We ran PET-OMat-S (machine-learned potential) on Cs2MgZnP2 (P-4m2) and found that its volume per atom is 30.1 Å³/atom. When Ce2FeNiN (P4/mmm) is calculated with HSE, the volume per atom is 16.7 Å³/atom. We ran optPBE-vdW on LaFe2Ge (P63/mmc) and found that its volume per atom is 19.3 Å³/atom. When HfTi3Se8 (C2/m) (at 1.5 GPa) is calculated with r²SCAN, the volume per atom is 22.2 Å³/atom. We ran GGA-PBEsol on Ga4N2PSb (Amm2) and found that its volume per atom is 17.1 Å³/atom. When ScTaO4 (Cmmm) is calculated with GGA-PBEsol, the volume per atom is 11.8 Å³/atom. We ran PBEsol+SOC on Hf (Im-3m) and found that its volume per atom is 21.1 Å³/atom. In experiments on Hf (P63/mmc), the volume is 22.35 Å³/atom (diffraction). We ran GGA-PBEsol on Co2Pt3Ni2 (I4mm) (+1.2% uniaxial strain along [110]) and found that its volume per atom is 12.6 Å³/atom.